Formula, Space group, System, Method, Remark, Result, measured
Sb2S2Te, I4/mmm, at p = 1.5 GPa, r2SCAN meta-GGA, doubtful, average DOS within approximately ±0.2 eV of the Fermi level 0.107 states/eV per atom, -
C40 molybdenum disilicide, -, (0001) in-plane biaxial strain of +1.2%, GGA-PBEsol, without LO-TO splitting, highest optical phonon frequency at Γ 417 1/cm, unstrained MoSi2 (I4/mmm): highest zone-centre phonon 440 cm⁻¹ (Raman scattering)
FeCo7, Cmm2, -1% [010] uniaxial strain, EAM (force field), -, strain energy per atom 1.008 meV per atom; uniaxial stress σ (positive in tension) -2.896 GPa, -
BiSc3Se3Te3, -, sheet, r2SCAN meta-GGA, doubtful, valence band maximum below the vacuum level 6.29 eV, -
Fe2Co4InAl, R-3m, +3.6% biaxial strain in the (0001) plane, DFT-LDA, -, total magnetic moment per atom 1.29 μ_B/atom, -
InGaO3, Cm, -, SCAN, -, average electron effective mass 0.29 m_e, -
Ir2Pd2Si3Ge, Pm, -, DFT-LDA, doubtful: it includes the strain energy of another functional's geometry, heat of formation -0.62 eV per atom, -
In2Ga2SeTe3, Fmm2, (100) in-plane biaxial strain of +3%, r2SCAN meta-GGA, -, "hole effective mass (harmonic mean over directions) 0.433 m_e; strain energy per atom 5.160 meV per atom; average in-plane normal stress (+ tensile, − compressive) 0.885 GPa", -